formula  space group  system  method  calculated band gap [eV]  observed
tetragonal Ba3ZnP2S  No. 123  at 1.5 GPa  PBE0  1.5  -
hexagonal KSrCO3F  No. 187  +3% uniaxial strain along [0001]  HSE06@PBE  5.9  unstrained KSrCO3F (P-6m2): optical gap = 6.36 eV (single crystal, UV transmission cut-off wavelength)